Computed values

Within PBE+D3(BJ), a two-dimensional (2D) nanosheet of BiSbTe3 (space group P2/m) (1L nanosheet) (remark: doubtful: differences from other cells or methods may come from unequal k-meshes, smearings or other settings) is found to have an energy of cleavage of 0.45 J/m2. In the lab, SiO2 (C2221) shows a = 5.034, b = 8.755, c = 8.212 Å (diffraction, on the paper's own axes) and a density of 2.26 g/cm³ (α-tridymite). Within GGA-PBE, orthorhombic tridymite (SiO2) (space group C2221) is found to have a lattice parameter along the a axis of 5.034 Å, a length of lattice vector b of 8.908 Å, a unit-cell parameter c of 8.410 Å, a density of 2.117 g cm⁻³, a ⟨d_NN⟩ of 1.631 Å and a shortest interatomic distance d_min of 1.625 Å. Within PET-OMat-S (machine-learned potential), a (100)-oriented Te2Se surface (space group C2) (14.4 Å slab) is found to have a surface energy σ of 0.09 J/m2. Within GGA-PBE, Ga on the Si site (Ga_Si) in C54 TiSi2 (space group Fddd) (25% Ga doping) is found to have an average DOS within approximately ±0.4 eV of the Fermi level of 0.532 states/eV per atom. Within r²SCAN, the (100) surface of LaSi2NbO8 (space group I-4m2) (6.9 Å film) is found to have a calculated VBM–CBM gap of 2.89 eV. Experimentally, CaO (Fm-3m) has an electron affinity of 0.8 eV (approximate). Within GGA-PBE, a (110)-oriented rocksalt CaO surface (space group Fm-3m) (3.4 Å slab) is found to have an E_vac − E_CBM of 1.51 eV. Within GGA-PBEsol, a (100)-oriented In2BSb3 surface (space group Imm2) (4.2 Å slab) is found to have a ⟨d_NN⟩ of 2.412 Å, a vertical distance between the film's topmost and bottommost nuclei of 2.776 Å and a shortest interatomic distance d_min of 2.201 Å. Within GGA-PBEsol, Si substituting for Ga in Cu2GaAlO4 (space group P-3m1) (1 in 4) is found to have a lattice parameter along the a axis of 2.891 Å, a unit-cell parameter c of 11.45 Å, an average distance from the dopant site to its 6 nearest neighbors of 1.825 Å and a change in average atomic volume of -0.765 %. Within GGA-PBEsol, a (110)-oriented CoFeBeSi surface (space group F-43m) (5.6 Å slab) (remark: doubtful) is found to have a surface energy σ of 2.93 J/m2. Neutral Ge on the Te site (Ge_Te) in Ge2STe (space group Cm) (36-atom supercell under -2% (100) biaxial strain ({0001} of the parent hexagonal lattice)) was studied in GGA-PBEsol, where its calculated energy gap between occupied and unoccupied states equals 0.000 eV. Within GGA-PBE, Na3KH4 (space group Pm-3m) is found to have a θ_D^el of 429.7 K. Within r²SCAN, GaScO3 (space group R3c) is found to have a density of 5.097 g cm⁻³, a ⟨d_NN⟩ of 1.957 Å, a lattice parameter along the a axis of 5.168 Å, a unit-cell parameter c of 13.75 Å and an average distance between Ga and its 6 nearest neighbours of 2.017 Å. Within GGA-PBE, a (110)-oriented Ru2TaSc surface (space group Fm-3m) (11.1 Å slab) (remark: doubtful: it includes the strain energy of another functional's geometry) is found to have a surface energy σ of 2.31 J/m2. Within GFN1-xTB (tight binding), Ga on the Si site (Ga_Si) in SiGe2C (space group P-4m2) (1 of 8 replaced) is found to have an average DOS within approximately ±0.4 eV of the Fermi level of 0.205 states/eV per atom. Within GGA-PBEsol, Ga on the Si site (Ga_Si) (next to 4 Si) in GeSi3 (space group R3m) (biaxially strained by +1% in the (0001) plane ({111} in cubic notation), 2.08% replaced by gallium) is found to have a lattice parameter along the a axis of 3.927 Å, a unit-cell parameter c of 18.91 Å and a change in average atomic volume of 0.078 %. a (100)-oriented GeSiO4 surface (space group P-421m) (6.5 Å slab) was studied in GGA-PBEsol, where its E_vac − E_CBM equals 5.48 eV.